Calculated properties

WNiCoCu [F-43m, #216] | DFT (r2SCAN) | mean Fermi velocity ⟨vF⟩: 3.169 10⁵ m/s | spin polarization P close to the Fermi level: 24.05 %
RuIr3 [Pm-3m, #221], on the lattice of FeIr3 | DFT (r2SCAN) (remark: doubtful) | mean Fermi velocity ⟨vF⟩: 6.914 10⁵ m/s
CuPt [Pmma, #51] | TM (remark: doubtful) | mean Fermi velocity ⟨vF⟩: 3.386 10⁵ m/s
NiAs-type TiS, at 3 GPa | DFT (r2SCAN) | mean Fermi velocity ⟨vF⟩: 2.730 10⁵ m/s
B2 TiAu | DFT (LDA) | mean Fermi velocity ⟨vF⟩: 2.654 10⁵ m/s | max. atomic spin moment ms: 0.000 μ_B [experimental value: TiAu (orthorhombic Pmma): ordered moment 0.15 μB (for Ti, neutron diffraction)]
NbPt3 [I4/mmm], +2.4% biaxial strain in the (001) plane | vdW-DF3-opt1 | mean Fermi velocity ⟨vF⟩: 4.412 10⁵ m/s
BaLa2Ir [R-3m, #166], +0.5% biaxial strain in the (0001) plane | r²SCAN+SOC (remark: doubtful) | mean Fermi velocity ⟨vF⟩: 2.926 10⁵ m/s
YbPd2Pt [P4/mmm, #123], +1.6% biaxial strain in the (001) plane | r²SCAN+D3(BJ)-ATM | mean Fermi velocity ⟨vF⟩: 0.703 10⁵ m/s | E_strained − E_unstrained: 4.603 meV atom⁻¹ | average in-plane stress (tensile positive): 2.739 GPa
InBi [P-6m2, #187], +2% uniaxial strain along [0001] | rev-vdW-DF2 | mean Fermi velocity ⟨vF⟩: 9.177 10⁵ m/s
I [I4/mmm] | optB88-vdW (remark: doubtful) | mean Fermi velocity ⟨vF⟩: 11.74 10⁵ m/s
LaNiO2 [R-3m, #166] | DFT-PBEsol | mean Fermi velocity ⟨vF⟩: 0.909 10⁵ m/s | max. atomic spin moment ms: 0.830 μ_B
Ni3Ga [I4/mmm], +1.5% uniaxial strain along [110] | DFT-PBEsol | mean Fermi velocity ⟨vF⟩: 1.821 10⁵ m/s | E_strained − E_unstrained: 0.956 meV atom⁻¹ | uniaxial stress σ (positive in tension): 2.137 GPa
MnPd [P4/mmm, #123], at 3 GPa | rVV10 (remark: not the ground state) | mean Fermi velocity ⟨vF⟩: 5.245 10⁵ m/s | spin polarization P close to the Fermi level: -46.89 % | max. atomic spin moment ms: 3.956 μ_B [experimental value: MnPd (CuAuI type, P4/mmm) at ambient pressure: ordered moment 4.4 μB (for Mn, 298 K, neutron diffraction)]
ordered Cd0.5Zn0.5 [Pm-3m, #221] | vdW-DF-cx (remark: doubtful) | mean Fermi velocity ⟨vF⟩: 13.40 10⁵ m/s
AgSbTe2 [Cmmm], on the lattice of AuSbTe2 | vdW-DF3-opt1 (remark: doubtful) | mean Fermi velocity ⟨vF⟩: 7.981 10⁵ m/s
V2C [P-3m1, #164] | HSEsol (remark: doubtful) | mean Fermi velocity ⟨vF⟩: 2.864 10⁵ m/s
CuAg [Pmma, #51] | r²SCAN-L (remark: doubtful) | mean Fermi velocity ⟨vF⟩: 9.798 10⁵ m/s
hcp Co [P6_3/mmc, #194], -1.6% uniaxial strain along [1-100] | TM (remark: doubtful) | mean Fermi velocity ⟨vF⟩: 3.463 10⁵ m/s
In2CuSb [Amm2, #38] | OFR2 | mean Fermi velocity ⟨vF⟩: 6.921 10⁵ m/s
L21 Co2FeSi | optPBE-vdW | mean Fermi velocity ⟨vF⟩: 2.093 10⁵ m/s | spin polarization P close to the Fermi level: -69.16 % | max. atomic spin moment ms: 2.728 μ_B [experimental value: ordered moment 2.6 μB (L2_1 full Heusler, for Fe, 300 K, XMCD at L2)]
L12 UAl3, +2.25% uniaxial strain along [001] | DFT (LDA) (remark: not the ground state; doubtful) | mean Fermi velocity ⟨vF⟩: 1.960 10⁵ m/s
CrCoPt2 [P4/mmm] | DFT (r2SCAN) (remark: doubtful) | mean Fermi velocity ⟨vF⟩: 2.788 10⁵ m/s
WCu3 [Fm-3m, #225], -2.4% biaxial strain in the (001) plane | WC | mean Fermi velocity ⟨vF⟩: 3.414 10⁵ m/s
MgAu2Ga [Fm-3m, #225] | DFT-PBEsol (remark: doubtful) | mean Fermi velocity ⟨vF⟩: 11.20 10⁵ m/s
ScPt2Ga [P4/mmm, #123] | rMS-RPBEl (remark: doubtful) | mean Fermi velocity ⟨vF⟩: 7.119 10⁵ m/s
GaSnBi2 [Fm-3m, #225] | rMS-RPBEl (remark: doubtful) | mean Fermi velocity ⟨vF⟩: 10.08 10⁵ m/s
ordered Sn0.5Ge0.5 [C2/m, #12], -3.6% biaxial strain in the (010) plane, other dimensions held | DFT-PBEsol (remark: doubtful) | mean Fermi velocity ⟨vF⟩: 9.413 10⁵ m/s
Hf2MnRh [P4/mmm, #123] | DFT (r2SCAN) (remark: doubtful) | mean Fermi velocity ⟨vF⟩: 4.409 10⁵ m/s
L12 YPt3 | DFT (r2SCAN) (remark: doubtful) | mean Fermi velocity ⟨vF⟩: 4.255 10⁵ m/s
TiAu2 [I4/mmm, #139] | AM05 | mean Fermi velocity ⟨vF⟩: 1.759 10⁵ m/s
PdCu [Pmmn], on the lattice of PdAg | DFT (LDA) | mean Fermi velocity ⟨vF⟩: 3.569 10⁵ m/s
TiWB2 [Amm2, #38] | v2-sregTM (remark: doubtful) | mean Fermi velocity ⟨vF⟩: 4.590 10⁵ m/s